DFT results

Task: estimate the PBE result for In3Ga2AlN6 (No. 8) (+1% uniaxial strain parallel to [001]).
Answer: volume 13.7 Å³/atom

Q: What does PBEsol give for NiCu5 (No. 12)?
A: The volume is 11.1 Å³/atom.

Task: estimate the SevenNet-0 (machine-learned potential) result for Tl2VCS (No. 187).
Answer: volume 20.1 Å³/atom

Q: What does EAM (force field) give for Fe6PtAu (No. 123)?
A: The volume is 12.4 Å³/atom.

Task: estimate the LDA result for δ-AuSn (P63/mmc).
Answer: volume 21.9 Å³/atom
As measured, AuSn (P63/mmc) has a volume of 22.35 Å³/atom (diffraction).

Task: estimate the WC result for ordered InAs0.25Sb0.75 (No. 115).
Answer: volume 33.3 Å³/atom

Q: What does PET-MAD-S 1.6 (machine-learned potential) give for GaAlBN3 (P3m1) (at 5 GPa)?
A: The volume is 9.0 Å³/atom.

Task: estimate the PBEsol result for InGa2As2Sb (No. 156).
Answer: volume 26.5 Å³/atom

Task: estimate the CHGNet 0.3.0 (machine-learned potential) result for IrCu2 (P-3m1) (-4.5% biaxial strain in the (0001) plane).
Answer: volume 12.5 Å³/atom

Task: estimate the PBE+D3(BJ) result for 3R-MoSe2 (R3m).
Answer: volume 19.7 Å³/atom

Task: estimate the PBEsol result for CdIn2SnO6 (No. 187).
Answer: volume 13.8 Å³/atom

Q: What does PBEsol give for wurtzite CdSe (P63mc)?
A: The volume is 28.4 Å³/atom.
In the lab, it shows a volume of 28.05 Å³/atom (diffraction).

Q: What does PET-OMat-S (machine-learned potential) give for rock salt KI (3 GPa)?
A: The volume is 38.6 Å³/atom.
Experimentally, KI (Fm-3m) at ambient pressure has a volume of 43.78 Å³/atom (diffraction).

Task: estimate the vdW-DF-cx result for BaSrHf2O6 (No. 123) ((001) biaxial strain, ε = +0.8%).
Answer: volume 14.4 Å³/atom

Q: What does PBEsol give for Co3NiSi8 (No. 139) ((001) biaxial strain, ε = +1.5%)?
A: The volume is 12.8 Å³/atom.

Task: estimate the PBEsol result for ordered Na0.5Li0.5S (No. 194).
Answer: volume 19.1 Å³/atom

Q: What does PET-OMat-S+D3(BJ) (machine-learned potential) give for W3MoSe8 (Pmm2) (+1.5% uniaxial strain along [010])?
A: The volume is 20.2 Å³/atom.

Task: estimate the MACE-MPA-0 (machine-learned potential) result for ZrCrN2 (P4/mmm).
Answer: volume 10.7 Å³/atom

Task: estimate the PET-OMat-S (machine-learned potential) result for chalcopyrite CuInSe2 (No. 122) ((001) biaxial strain, ε = +1%).
Answer: volume 25.5 Å³/atom
Experimentally, unstrained CuInSe2 (I-42d) has a volume of 24.29 Å³/atom (diffraction).

Task: estimate the PBEsol result for Cd2SiGeAs4 (No. 82).
Answer: volume 24.4 Å³/atom

Q: What does PET-OMat-S (machine-learned potential) give for Na4NiPdAs4 (No. 12)?
A: The volume is 22.2 Å³/atom.

Task: estimate the SevenNet-0 (machine-learned potential) result for Sc2InAlGaN5 (No. 8) ((001) biaxial strain, ε = -1.5%).
Answer: volume 10.9 Å³/atom

Task: estimate the PBEsol result for SnGeSi2O8 (Imm2) (+2% biaxial strain in the (001) plane).
Answer: volume 9.6 Å³/atom

Task: estimate the GFN1-xTB (tight binding) result for W2Mo2Se7Te (No. 8) (remark: doubtful: it relaxed to a cell whose proportions differ from the given one's by over 8%).
Answer: volume 19.3 Å³/atom

Q: What does PBEsol give for HfZrTi2Se8 (No. 25)?
A: The volume is 23.4 Å³/atom.

Q: What does PBE+D3(BJ) give for HfSn3S3Se5 (No. 6) ((001) biaxial strain, ε = -2.25%)?
A: The volume is 23.7 Å³/atom.

Task: estimate the PBEsol result for CoFe (R-3m).
Answer: volume 10.8 Å³/atom
When CoFe (Pm-3m) is measured, the volume is 11.66 Å³/atom (diffraction).

Task: estimate the PBE result for YSc2In3N6 (No. 8) ((001) biaxial strain, ε = -1.2%).
Answer: volume 12.7 Å³/atom

Q: What does PBE+D3(BJ) give for ordered Sn0.5Ge0.5Se2 (No. 10) ((100) biaxial strain, ε = -3%)?
A: The volume is 23.1 Å³/atom.

Task: estimate the PBE+D3(BJ) result for I-AuBr (No. 141).
Answer: volume 28.1 Å³/atom
In experiments on AuBr (I41/amd), the volume is 27.85 Å³/atom (diffraction).

Task: estimate the PBEsol result for ordered Sn0.125Ge0.625Si0.25 (No. 156) (-0.5% uniaxial strain parallel to [0001]).
Answer: volume 23.3 Å³/atom

Task: estimate the PBE result for zinc blende InSb.
Answer: volume 36.2 Å³/atom
In experiments on it, the volume is 33.98 Å³/atom (diffraction).